Computed values

scheelite neodymium niobate by GGA-PBEsol → highest spin moment of any atom 2.808 μB
Cu3GeTe4 [I-42m] by HSE → formation energy per atom -0.19 eV atom⁻¹
CdHg₄S₃Te₂ [Imm2, No. 44] by GGA-PBEsol → density 7.290 g cm⁻³, mean NN distance 2.616 Å, a-axis lattice constant 4.356 Å, lattice parameter b 4.358 Å, length of lattice vector c 30.38 Å, mean distance between the mercury site and the 4 closest atoms 2.657 Å
YTaN₂O [P3₂21, No. 154] by MACE-MPA-0 (machine-learned potential) → frequency of the lowest Γ-point optical mode (negative values denote imaginary frequencies) -177.5 cm-1
CdHgSTe [P3m1] by rSCAN (remark: doubtful: it includes the strain energy of another functional's geometry) → formation energy per atom -0.44 eV atom⁻¹
tetragonal YNbO4 [I41/a], +2% biaxial strain in the (001) plane by r²SCAN → optical transition energy (median) 8.469 eV, direction-averaged in-plane stress σip (positive for tension) 6.227 GPa
Mo₅Fe [C2/m, No. 12] by r²SCAN → DOS near EF (about ±0.2 eV) 0.719 states/eV per atom, spin polarization near the Fermi level 25.42 %, highest spin moment of any atom 2.805 μB
Ag (elemental silver) [Fm-3m, No. 225], +1.5% biaxial strain in the (110) plane by r²SCAN → average volume per atom 17.6 Å³ per atom [experiment: unstrained Ag (Fm-3m): volume = 17.06 Å³/atom (diffraction)]
TiPtTe4 [P2/m] by LDA (VWN) → DOS near EF (about ±0.2 eV) 0.660 states/eV per atom
KZnInCl₆ [P312, No. 149] by r²SCAN → harmonic mean of the directional hole effective masses 2.410 m₀, G_VRH 8.96 GPa, Young's modulus (Voigt–Reuss–Hill average) 23.52 GPa, C11 47.92 GPa, C12 22.90 GPa
Sr₃Ga₃Ge₂TaO₁₄ [P321, No. 150] by HSE → electron band mass 0.44 m₀
PdCo₃SiGe₃ [Cm, No. 8], -2.4% biaxial strain in the (100) plane by r²SCAN → distance from cobalt to the furthest atom in its first coordination sphere 2.844 Å, relative change in the (100) interplanar spacing 2.919 %
Hf₅Ga₃ [P6₃/mcm, No. 193], +0.8% biaxial strain in the (0001) plane by r²SCAN → DOS near EF (about ±0.4 eV) 0.669 states/eV per atom, strain energy Es 2.285 meV per atom, direction-averaged in-plane stress σip (positive for tension) 2.361 GPa
Sc₃RhCo₂ [I4/mmm, No. 139], I4/mmm order with 67% unlike pairs by PBEsol+DMFT → maximum long-time d-shell magnetic moment in the paramagnetic phase 0.224 μB, maximum equal-time d-shell moment 1.417 μB, m*/m_band 1.387
Pd₈CuNiIn₆ [I4/mmm, No. 139] by SevenNet-l3i5 (machine-learned potential) (remark: without LO-TO splitting) → highest optical phonon frequency at Γ 186 cm-1
YZnAl [P6₃/mmc, No. 194], -2.4% biaxial strain in the (0001) plane by vdW-DF-cx (remark: doubtful: the average over energy may be far from the value at the Fermi level itself, and can even change the other way) → DOS near EF (about ±0.2 eV) 0.574 states/eV per atom
CSe2 [P42/mnm], at 2 GPa by HSE → electron band mass 0.63 m₀
FeAg₂Cu₃Sn₆ [P3m1, No. 156] by PET-OMat-S (machine-learned potential) → K0 64 GPa
C₄H₆I₂N₂Zn [Cmcm, No. 63] by PBEsol+D3(BJ) → calculated smallest valence-to-conduction band gap at the same k-point 3.864 eV
RbZnCO3F [P-6m2] by SevenNet-0 (machine-learned potential) → frequency of the lowest Γ-point optical mode (negative values denote imaginary frequencies) -309.0 cm-1
RbICl₂ (rubidium dichloroiodide) [P6₃/mmc, No. 194] by HSE12 → calculated VBM–CBM gap 3.87 eV
CdHg₂ZnTe₄ [I-4, No. 82], -1.6% biaxial strain in the (001) plane by Stillinger-Weber (force field) → strain energy Es 2.972 meV per atom, direction-averaged in-plane stress σip (positive for tension) -0.923 GPa
Ti₅Ta [P-62m, No. 189] by HSE12s → DOS near EF (about ±0.2 eV) 0.987 states/eV per atom, G_VRH 48.81 GPa, Young's modulus (Voigt–Reuss–Hill average) 131.4 GPa, C11 205.8 GPa, C12 140.1 GPa, C13 79.12 GPa
Mg₂Zn₂S₃Se [P3m1, No. 156] by DFT-LDA → average volume per atom 20.9 Å³ per atom